formula	symmetry	case	method	remark	volume [Å³/atom]	lab value
CaNiC	P42/mmc	-	GGA-PBEsol	-	15.4	-
LaPtIn3	I4mm	-	r²SCAN+D3(BJ)-ATM+SOC	-	24.5	-
NiPdP	P-62m	-	GGA-PBEsol	doubtful: it relaxed to a cell whose proportions differ from the given one's by over 8%	12.5	-
TiSiS4	I41/amd	-	PET-OMat-S (machine-learned potential)	-	19.7	-
TaNb3V4Al4	Pmm2	-0.5% biaxial strain in the (001) plane	r²SCAN+SOC	-	15.4	-
LuCoH6	R-3m	-	BLYP	-	7.4	-
Zn5S3Se2	I-4m2	-	r²SCAN	-	20.8	-
WSi	P4/nmm	-1% uniaxial strain along [100]	LDA	-	13.7	-
Sc6TeO12	R-3	-	SOGGA11	-	11.7	-
NiCu4	I4/m	+1.2% biaxial strain in the (001) plane	r²SCAN	-	11.3	-
NaInS2	P-3m1	-	WC	-	21.3	NaInS2 (R-3m): volume 20.76 Å³/atom (diffraction)
RbYS2	R-3m	-	GGA-PBEsol	-	26.4	volume 26.95 Å³/atom (302 K, diffraction)